Calculated properties

C₆H₁₂N₂PdS₄ (P-1), at 1.5 GPa by PET-OMat-S+D3(BJ) (machine-learned potential) => average volume per atom 10.1 Å³ per atom
Ag1 Al1 In1 Li1 S4 (I-4) by hybrid DFT (HSE06) => CBM effective mass 0.29 mₑ
delafossite ScCuO₂ (R-3m), +1.5% biaxial strain in the (11-20) plane by rigid-ion Morse (force field) => average volume per atom 13.0 Å³ per atom; vs observed: unstrained ScCuO2 (R-3m): volume = 12.75 Å³/atom (diffraction)
Pb₄ZnS₅ (lead zinc sulfide) (I4) by DFT (PBEsol) (remark: doubtful) => mh* (harmonic average over directions) 0.416 mₑ
Bi4 S1 Se1 Te4 (P2/m), -0.75% uniaxial strain along [010] by r2SCAN+D3(BJ) => calculated direct band gap 0.590 eV
intermetallic YNiAl₃ (Pnma), -0.75% uniaxial strain along [010] by PET-OMAD-S (machine-learned potential) => energy difference ΔE with respect to the unstrained lattice 0.380 meV atom⁻¹, applied uniaxial stress (σ > 0 for tension) -0.960 GPa
Al6 As1 In2 P1 Sb6 (Cm), -1.5% biaxial strain in the (001) plane by PET-OMat-S (machine-learned potential) => average volume per atom 28.9 Å³ per atom
xenon dichloride (XeCl₂) (I4/mmm) by rVV10 (remark: doubtful) => mh* (harmonic average over directions) 7.404 mₑ
intermetallic Ti₃Ir (Fm-3m) by RPA@PBEsol (remark: not the ground state; doubtful: it includes the strain energy of another functional's geometry) => energy relative to the Pm-3n phase 36.03 meV atom⁻¹
Re3 S6 Se2 V1 (P3m1) by DFT (LDA) => N(E) within ~0.4 eV of EF 0.823 states/eV per atom, near-EF spin polarization 2.16 %, maximum local spin moment 0.441 μ_B
B3 In1 N2 P2 (Pmm2), -1.5% biaxial strain in the (010) plane by r2SCAN+rVV10 => calculated energy gap 0.00 eV
CsLiO8BrCl (R3m) by hybrid DFT (HSE06) => photon energy at which the absorption coefficient reaches 10 μm⁻¹ 7.047 eV, reflectivity at 589 nm 4.948 %, optical constant n at 589 nm 1.572, 589 nm extinction coefficient 0.000, optical constant n at 193 nm 1.781, 193 nm extinction coefficient 0.007
O2 S1 Se1 Te2 (Pm), -2% biaxial strain in the (001) plane by r2SCAN+D3(BJ) => average volume per atom 19.2 Å³ per atom
S1 Se2 Sn4 Te1 (P4mm) by DFT (PBEsol) => calculated energy gap 0.00 eV
CdCu4S5 (I-4), on the lattice of MnCu4S5 by BEEF-vdW => N(E) within ~0.2 eV of EF 0.730 states/eV per atom
post-perovskite magnesium metagermanate by TASK => mh* (harmonic average over directions) 1.643 mₑ
intermetallic MgYRh₂Sn₂ (P-3m1), on the lattice of MgYRh2Ge2 by MS0 => calculated energy gap 0.00 eV
Al5 As6 Bi1 In2 (R3m) by WC (remark: doubtful: it includes the strain energy of another functional's geometry) => formation energy -0.29 eV per atom
AgYF4 (P4/mmm) by DFT (PBEsol) => 193 nm extinction coefficient 0.266
intermetallic W₃Ir₂Ni (P4/mmm) by r2SCAN+rVV10 => N(E) within ~0.2 eV of EF 0.613 states/eV per atom
Al4 As4 Ga1 N1 (Imm2) by r2SCAN+D3(BJ) (remark: doubtful: it includes the strain energy of another functional's geometry) => formation energy -0.56 eV per atom
Ag1 Al1 Se2 Si1 Te2 (P1) by PET-OMAD-S (machine-learned potential) => formation energy -0.32 eV per atom
intermetallic Mn₄PdAl₅ (P4/mmm) by DFT (LDA) (remark: doubtful: it includes the strain energy of another functional's geometry) => formation energy -0.31 eV per atom
V2RhPd (P4/mmm) by DFT (PBEsol) => incompressibility 238 GPa
SnIn₂Se₄ (tin indium selenide) (R-3m) by DFT (LDA) => N(E) within ~0.2 eV of EF 0.101 states/eV per atom
intermetallic HfPd (P4/nmm), -3% biaxial strain in the (110) plane by r2SCAN+rVV10 => N(E) within ~0.2 eV of EF 0.736 states/eV per atom, average electron speed at the Fermi level 3.076 10⁵ m/s
chromium(II) chloride (CrCl₂) (Cmc2₁) by DFT (LDA) (remark: not the ground state) => calculated energy gap 0.36 eV
Ni3Ag (Pmm2) by DFT (r2SCAN) => average volume per atom 12.3 Å³ per atom
NbRu₃O₈ (niobium ruthenium oxide) (C2/m), at 5 GPa by WC => average volume per atom 10.6 Å³ per atom
intermetallic SmMn₂Ga₂ (I4/mmm) by HISS (remark: not the ground state) => N(E) within ~0.2 eV of EF 0.445 states/eV per atom, near-EF spin polarization -7.24 %, maximum local spin moment 4.978 μ_B
BaFePtO6 (P-31c), spins alternating (0001) planes by DFT (r2SCAN) (remark: doubtful: the cells may be in different spin or electronic states, so their differences needn't come from the stated change) => total magnetic moment per atom 0.11 μ_B/atom
C10H6Br2N2O4 (P-1) by r2SCAN+D3(BJ) => average volume per atom 12.1 Å³ per atom